Calculated properties

Crystal	Space group	System	Functional	Result	observed
LuIrC	No. 131	-	r2SCAN+rVV10, from the optical spectrum	ωp,intra 5.29 eV	-
Rb8CdBr10F40	No. 97	-	r2SCAN+rVV10	total magnetic moment per atom 0.00 Bohr magnetons per atom	-
SrPbBrCl3	No. 31	-	r2SCAN+rVV10	total magnetic moment per atom 0.00 Bohr magnetons per atom	-
Sc2Nb6C7	No. 212	ISPIN = 1	DFT (r2SCAN)	cell volume per atom 12.3 Å^3/atom	-
Mg3ZnO4	No. 139	temperature: 300, carriers: holes, doping: 19	DFT (r2SCAN)	AMSET hole mobility along the second-best axis at 300 K 74 cm²/Vs; polar optical phonon (POP) fraction of intrinsic hole scattering at 300 K 96 %; hole drift mobility μ computed using AMSET at a carrier density of 10¹⁹ cm⁻³ and 300 K 38 cm²/Vs; hole conductivity σp from AMSET (10¹⁹ holes/cm³, 300 K) 61 S/cm; peak p-type ZT at 300 K with an assumed lattice thermal conductivity 0.44; deformation potential E_def of the valence band 2.6 eV	-
barium carbonate	No. 160	-	r2SCAN, of the electrons alone, at long wavelengths	index of refraction (n) 1.667; birefringence Δn 0.186	BaCO3 (Pnma): refractive index 1.6 (pigment); BaCO3 (witherite, Pnma): size of the birefringence 0.148 (single crystal, at 589 nm)
fluorite-type PtGa2	Fm-3m	compare: mixture	DFT-PBE	equilibrium volume V0 (GGA-PBE) 18.08 Å^3/atom; formation energy ΔEf at the Perdew–Burke–Ernzerhof level -0.573 eV/atom	volume 17.21 Å³/atom (diffraction)
lutetium oxide chloride	No. 129	-	r2SCAN+D4	lowest optical phonon frequency at Γ 88 cm^-1; highest optical phonon frequency for q → 0 including the nonanalytic term 589 cm^-1; minimum principal static dielectric constant εs,min 10.79	-
CsKZrF6	F-43m	-	DFT (r2SCAN)	formation enthalpy -3.66 eV/atom	-
Nb3N4	No. 38	-	DFT-PBEsol	formation enthalpy -1.16 eV/atom	-
Li2PtP	No. 166	-	phonons alone in r2SCAN, at 300 K	r2SCAN electron mean free path at 300 K 6.6 nm	-
NaGe6As6	C2/m	-	r2SCAN+rVV10	cell volume per atom 23.5 Å^3/atom	-
SrCuGe3	No. 107	-	DFT (r2SCAN)	formation enthalpy -0.34 eV/atom	-
orthorhombic CaTiO3	Pnma	-	DFT (r2SCAN)	cell volume per atom 11.1 Å^3/atom	volume 11.18 Å³/atom (diffraction)
Rb3PdC2F	No. 123	-	hybrid DFT (HSE06)	calculated band gap Eg 1.94 eV	-
NaSr2As	R-3m	-	hybrid DFT (HSE06)	total magnetic moment per atom 0.00 Bohr magnetons per atom	-
Pd5InP	No. 123	-	DFT (r2SCAN)	intraband plasma energy at the r2SCAN level 3.42 eV; electrical resistivity of a square nanowire 8 nm wide at 300 K (r2SCAN) 34.6 μΩ cm; phonon-limited resistivity at 77 K from the Ziman formula (r2SCAN) 2.14 μΩ cm; phonon-limited temperature coefficient of resistivity α (r2SCAN, 300 K) 0.36 % per K; electron transport lifetime τtr at 300 K (Drude model, r2SCAN) 33.2 fs; resistivity anisotropy ρ_max/ρ_min (r2SCAN) 1.59	-
FeRh3	Pm-3m	-	DFT (r2SCAN)	largest site-resolved magnetic moment 3.36 μ_B; Js 0.00 T; modulus of the electron spin polarization P(EF) 0.0 %; ferromagnetic stabilization energy relative to the lowest competing magnetic order -17 meV per magnetic atom	-
W2B2O9	No. 35	-	DFT (r2SCAN)	formation enthalpy -2.34 eV/atom	-
CeTh2O6	P-3m1	-	r2SCAN+rVV10	formation enthalpy -4.08 eV/atom	-
YZn2Ge2	No. 139	-	DFT (r2SCAN)	hyperbolic window width ΔE 0.00 eV; metric chroma (C*) 1; lightness L* 81; red–green coordinate a* -1; color coordinate b* 0.00; plasma energy (minimum over polarisation directions) 4.98 eV	-
NaCaTi2VSiO10	No. 5	-	G0W0 from r2SCAN	minimum direct band gap Eg (G0W0 on r2SCAN) 5.00 eV; difference between the direct and fundamental band gaps (G0W0 from r2SCAN) 0.07 eV	-
NaHfOsH6	No. 216	-	DFT (r2SCAN)	formation enthalpy -0.27 eV/atom	-
Y2Ir	No. 57	-	DFT (r2SCAN)	calculated band gap Eg 0.00 eV	-